Calculated properties

CSi3 (11-20) (P3m1), 5.1 Å film / PBE / work function: 5.11 eV
ZrTiSi2, (100) surface slab, about 7 Å thick (on the ordered crystal's own axes) / PBEsol / work function: 3.79 eV
WMoN (11-20) (R3m), 4.3 Å film / PBEsol / work function: 4.22 eV
Na2LiSn (10-10) (P63/mmc), 8.7 Å film / LDA / work function: 3.01 eV
IrGe (010) (Pnma), 7.1 Å film / PBEsol / work function: 4.75 eV
WMo4 (I4/m), (110) surface, 4.9 Å film / r2SCAN / work function: 3.87 eV
FeSi-type PtGa (001), 9.9 Å film / r2SCAN / work function: 4.64 eV
NiCu3 (11-20) (R-3m), 5.0 Å film / PBEsol / work function: 4.52 eV
PtCoOSe (11-20) (R3m), 4.6 Å film / PBEsol / work function: 5.05 eV
InGaSe2 (P4/mmm), (110) surface, 11.5 Å film / vdW-DF-C09 / work function: 4.72 eV
RuIrNiCu (110) (Pmm2), 6.5 Å film / PBE / work function: 5.05 eV
Sb2InP3 (11-20) (P-6m2), 4.7 Å film / PBE / work function: 4.66 eV
tellurium, (0001) surface slab, about 14 Å thick, with Se for the outermost Te / PBEsol (remark: doubtful: this method may have relaxed the cell to another structure than the given one) / work function: 5.09 eV
TaNbS4, sheet / BLYP / work function: 5.77 eV
CoCuSi4 (R-3m), (11-20) surface, 7.8 Å film / r2SCAN / work function: 4.62 eV
TaP (P-6m2), (11-20) surface, 8.2 Å film / LDA / work function: 4.47 eV
PdAg3 (100) (I4/mmm), 10.3 Å film / LDA / work function: 4.93 eV
NaTl-type LiZn (111) (Fd-3m), 7.1 Å film / revPBE / work function: 2.25 eV
MnFe (110) (P4/mmm), 8.6 Å film / PBEsol (remark: doubtful) / work function: 4.91 eV
C49 hafnium disilicide (001) (Cmcm), 7.3 Å film / PBE / work function: 4.08 eV [expt.: HfSi2 (Cmcm): work function 4.51 eV (298 K)]
IrCo (11-20) (R-3m), 9.2 Å film / PBE (remark: doubtful) / work function: 4.44 eV
nickel, (0001) surface slab, about 8 Å thick, with Pd for the outermost Ni / r2SCAN / work function: 5.13 eV
TiNbB2 (010) (Amm2), 8.2 Å film / r2SCAN / work function: 3.93 eV
NbSe2 (P63/mmc), sheet, 3 layers / PBE+D3(BJ) / work function: 5.58 eV [expt.: NbSe2 (P63/mmc): work function 5.9 eV]
Sn2GeTe5Se, isolated sheet / PBE (remark: doubtful) / work function: 5.08 eV
rock-salt indium monotelluride (001), 12.6 Å film / r²SCAN+SOC / work function: 4.39 eV
TaNbN2 (100) (Amm2), 7.4 Å film / SCAN / work function: 4.42 eV
Ru2PAs (Pmc21), (010) surface, 6.5 Å film / vdW-DF-cx / work function: 3.98 eV
RuNiAl2 (110) (P4/mmm), 10.5 Å film / PBE / work function: 4.80 eV
3R-NbS2 (R3m), sheet, 2 layers / PBEsol / work function: 6.16 eV
KTl2Bi (110) (Fm-3m), 8.6 Å film / PBE+D3 / work function: 3.06 eV
WGeSi (001) (C2/m), 18.1 Å film / PBE / work function: 4.70 eV